DFT results

Experiment gives Ca2Pb (Pnma) a band gap of 0.46 eV (temperature dependence of resistivity). When Ca$_{2}$Pb (Pnma) is calculated with HSEsol, the calculated energy band gap is 0.00 eV.
We ran DFT-HSE06 on NaSO$_{4}$(001) (P-1) (5.8 Å thick) and found that its calculated energy band gap is 6.76 eV.
In experiments on Na3PS4 (P-421c), the band gap is 4.05 eV (powder, UV-vis diffuse reflectance). When Na$_{3}$PS$_{4}$ (Pmn2$_{1}$) is calculated with DFT-HSE06, the calculated energy band gap is 4.05 eV.
We ran MS1 on YAuSi(11-20) (P-6m2) (10.7 Å thick) and found that its calculated energy band gap is 0.00 eV.
We ran HSE12s on NaSnF$_{2}$Br(010) (P2$_{1}$/m) (6.1 Å thick) and found that its calculated energy band gap is 4.55 eV.
When D022 TaNi$_{3}$(100) (7.2 Å thick) is calculated with DFT-HSE06, the calculated energy band gap is 0.00 eV.
We ran HSE06+D3 on a 2D slab of RhSbSe$_{4}$ (C2/m) (number of layers: 3) and found that its calculated energy band gap is 1.15 eV.
When NbPdSi(110) (Pnma) (8.1 Å thick) is calculated with DFT-HSE06, the calculated energy band gap is 0.00 eV.
We ran r2SCAN+D3(BJ) on Ca$_{5}$As$_{4}$P$_{4}$ (C2/m) and found that its calculated energy band gap is 1.24 eV.
We ran DFT-PBEsol on Cd3SSeTe(10-10) (P6_3mc) (11.3 Å thick) and found that its calculated energy band gap is 0.82 eV.
We ran DFT-PBEsol on a (100) slab of Hf$_{3}$Si (roughly 11 angstroms thick) and found that its calculated energy band gap is 0.00 eV.
We ran DFT-HSE06 on Sr$_{2}$Ir(110) (Fm-3m) (10.1 Å thick) and found that its calculated energy band gap is 0.00 eV.
We ran DFT-HSE06 on ordered Mg$_{0.5}$Zn$_{0.5}$Se (Cmmm) and found that its calculated energy band gap is 2.90 eV.
When CaPdGa$_{2}$Ge(100) (I4mm) (6.2 Å thick) is calculated with DFT-r2SCAN, the calculated energy band gap is 0.00 eV.
When ScPdIn$_{2}$(110) (C2/m) (9.0 Å thick) is calculated with r2SCAN+D3(BJ), the calculated energy band gap is 0.00 eV.
When La$_{4}$In$_{2}$O(100) (I4/mmm) (12.2 Å thick) is calculated with DFT-HSE06, the calculated energy band gap is 0.00 eV.